Simulation summary

Compound & Space group & Case & Method & Remark & E_vac − E_CBM [eV] & experiment \\
\hline
ZrO2 & - & film, in (010) orientation,, roughly 8 Å in thickness, outermost Zr sites occupied by Sn & HSE06@PBE & - & 3.9 & - \\
SrCl2(100) slab & #58 & film 9.9 angstroms in thickness & GGA-PBEsol & - & 2.4 & - \\
MgHf2O5(001) slab & #63 & film 5.2 angstroms in thickness & r²SCAN & - & 1.9 & - \\
Li2NbBiO6 & R-3 & (11-20) surface, 10.4 Å film & GGA-PBEsol & - & 6.2 & - \\
ZnCdSe2(11-20) slab & #160 & film 8.3 angstroms in thickness & HSE06@PBE & - & 3.9 & - \\
LiGaS2(10-10) slab & #164 & film 18.3 angstroms in thickness & HSE06@PBE & - & 4.6 & - \\
WMoO6 & #31 & 2D form, thickness 1 layer & rVV10 & doubtful & 7.0 & - \\
MgCdCl4 & - & neutral vacant magnesium site (VMg) in a sheet, calculated in a cell of 24 atoms & GGA-PBEsol & - & 7.9 & - \\
InGaSeTe & - & 2D form & HSE06@PBE & doubtful & 4.0 & - \\
Pb5S4Se(100) slab & #12 & film 6.2 angstroms in thickness & r²SCAN & - & 3.9 & - \\
trigonal Te(0001) slab & #152 & film 6.0 angstroms in thickness & GGA-PBEsol & - & 4.9 & Te (P3121): electron affinity = 4.6 eV \\
brucite H2MgO2 & P-3m1 & sheet, 1 layer & HSE06@PBE & - & 0.9 & - \\
tetragonal WO3(100) slab & #130 & film 5.3 angstroms in thickness & r²SCAN & - & 5.9 & WO3 (P21/c): electron affinity = 6.4 eV \\
SnGeSSe(11-20) slab & #160 & film 8.0 angstroms in thickness & r²SCAN & - & 3.8 & - \\
GaS & #166 & 2D form, thickness of 3 layers & PBE+D3 & - & 3.6 & - \\
WSSe & - & sheet & GGA-PBE & doubtful & 4.1 & - \\
orthorhombic perovskite LaScO3(100) slab & - & film 5.8 angstroms in thickness & GGA-PBE & - & 1.6 & - \\
B1 RbCl(001) slab & - & film 16.3 angstroms in thickness & GGA-PBEsol & - & 1.3 & RbCl (Fm-3m): electron affinity = 0.5 eV (film, photoelectric yield with synchrotron radiation) \\
Zn2STe(11-20) slab & #156 & film 8.1 angstroms in thickness & r2SCAN+D3(BJ) & - & 3.2 & - \\
CdI2-type MgI2 & - & 2D form, thickness of 2 layers & r2SCAN+D3(BJ) & - & 2.5 & - \\
BiSeCl & Pnma & (001) surface, 7.8 Å film & GGA-PBE & - & 4.3 & - \\
InSbSTe2 & R3m & sheet, 3 layers & PBE+D3 & doubtful & 4.8 & - \\
Cd3SeTe2 & I-4m2 & (100) surface, 4.5 Å film & HSE06@PBE & - & 3.3 & - \\
wurtzite ZnO & P63mc & (10-10) surface, 14.2 Å film & PBE0@PBE & - & 4.6 & electron affinity = 4.6 eV ((10-10) face) \\